Simulation summary

| Crystal | Symmetry | System | Functional | Remark | Result | experiment |
|---|---|---|---|---|---|---|
| tetragonal FeRu2 | I4/mmm | - | GAM | - | volume 13.4 Å³/atom | - |
| rhombohedral Al4O12Ti2Zr | R-3 | +3% uniaxial deformation along [11-20], cell otherwise fixed | DFT-PBEsol | doubtful | mean electron effective mass 2.47 m_e | - |
| monoclinic LuSe4Ta | P2/c | - | DFT-PBEsol | - | hole mass (harmonic mean over directions) 0.255 m_e | - |
| tetragonal Fe6GaTa | P4/mmm | - | DFT-PBEsol | - | lattice constant a 3.550 Å; lattice constant c 7.592 Å; density 10.16 g/cm³; mean distance to the nearest neighbour 2.510 Å | - |
| orthorhombic As2B2P5Sb5 | Imm2 | at the lattice parameters of In5B2P5As2 | DFT-r2SCAN | - | density of states within about 0.4 eV of the Fermi level 0.389 states/eV per atom | - |
| monoclinic Ca2KPb2Rb3 | Pm | (100) biaxial strain, ε = +1.5% | r²SCAN+rVV10 | - | calculated band gap 0.00 eV | - |
| orthorhombic AlGaS2Te | Pmm2 | - | DFT-r2SCAN | - | hole mass (harmonic mean over directions) 1.927 m_e | - |
| Ti2Co4Al3 | P-3m1 | - | EAM (force field) | without LO-TO splitting | highest zone-center phonon frequency 280 cm-1 | - |
| orthorhombic N2TeZr2 | Immm | - | DFT-PBEsol | - | calculated band gap 0.27 eV | - |
| BeNa2SiTeSe3 | P1 | - | DFT-HSE06 | - | calculated band gap 3.32 eV | - |
| Sc4IrAg2Zn | R-3m | - | r²SCAN+SOC | - | density of states within about 0.2 eV of the Fermi level 0.635 states/eV per atom | - |
| hexagonal ordered GaSb0.25P0.75 | P63mc | - | PET-OMat-S (machine-learned potential) | - | shear modulus (Hill average) 41.17 GPa; Young's modulus (Hill average) 101.6 GPa; elastic constant C11 122.3 GPa; elastic constant C12 41.48 GPa; elastic constant C13 24.46 GPa; elastic constant C33 146.9 GPa | - |
| trigonal Cu2Hg2Mg3P4 | P-3m1 | - | DFT-HSE06 | doubtful: it includes the strain energy of another functional's geometry | formation energy -0.22 eV/atom | - |
| tetragonal cesium lead bromide | P4/mbm | uniaxially strained by -1% along [001] | PET-MAD-S 1.6 (machine-learned potential) | - | volume 40.5 Å³/atom | unstrained CsPbBr3 (Pnma): volume = 39.83 Å³/atom (diffraction) |
| orthorhombic CaIn2Ir | Cmcm | - | DFT-PBEsol | - | reflectance at 589 nm 50.27 %; refractive index at 589 nm 2.691; extinction coefficient at 589 nm 2.832; refractive index at 193 nm 1.212; extinction coefficient at 193 nm 1.956 | - |
| Ni3PdPt4Pb4 | I4mm | +3% biaxial strain in the (100) plane | DFT-r2SCAN | - | strain normal to the (100) plane -4.696 % | - |
| tetragonal Al2GaIn2N5 | I-4m2 | - | v2-sregTM | - | mean electron effective mass 0.17 m_e | - |
| rhombohedral As2BaLi4 | R-3m | - | DFT-r2SCAN | - | lattice constant a 4.459 Å; lattice constant c 25.06 Å; density 3.635 g/cm³; mean distance to the nearest neighbour 2.716 Å | - |
| triclinic CsGeS5Ta | P-1 | (001) biaxial strain, ε = +1.2% | DFT-PBEsol | doubtful | hole mass (harmonic mean over directions) 0.936 m_e | - |
| trigonal CNTaW | P3m1 | - | DFT-PBEsol | - | density of states within about 0.2 eV of the Fermi level 0.392 states/eV per atom | - |
| ZrO2 | P42/nmc | +0.75% shear strain between [100] and [001] | DFT-HSE06 | - | calculated band gap 5.74 eV | unstrained ZrO2 (tetragonal, P42/nmc): band gap = 5.8 eV |
| triclinic C4MoNb2Ta | P1 | chemically ordered, P1 | DFT-PBEsol | - | formation energy -0.48 eV/atom | - |
| hexagonal La2NiPb2Pd | P-6m2 | - | TM | - | formation energy -0.52 eV/atom | - |
| triclinic C2H6N10O2 | P-1 | - | rVV10 | doubtful: two programs disagree under rVV10 | mean electron effective mass 4.29 m_e | - |